formula & symmetry & case & functional & atomic volume [Å³/atom] & observed \\
\hline
tetragonal Mg$_{3}$BN$_{3}$ & #123 & starting from the P4/mmm structure & DFT-r2SCAN & 10.7 & Mg3BN3 (P63/mmc): volume = 12.46 Å³/atom (diffraction) \\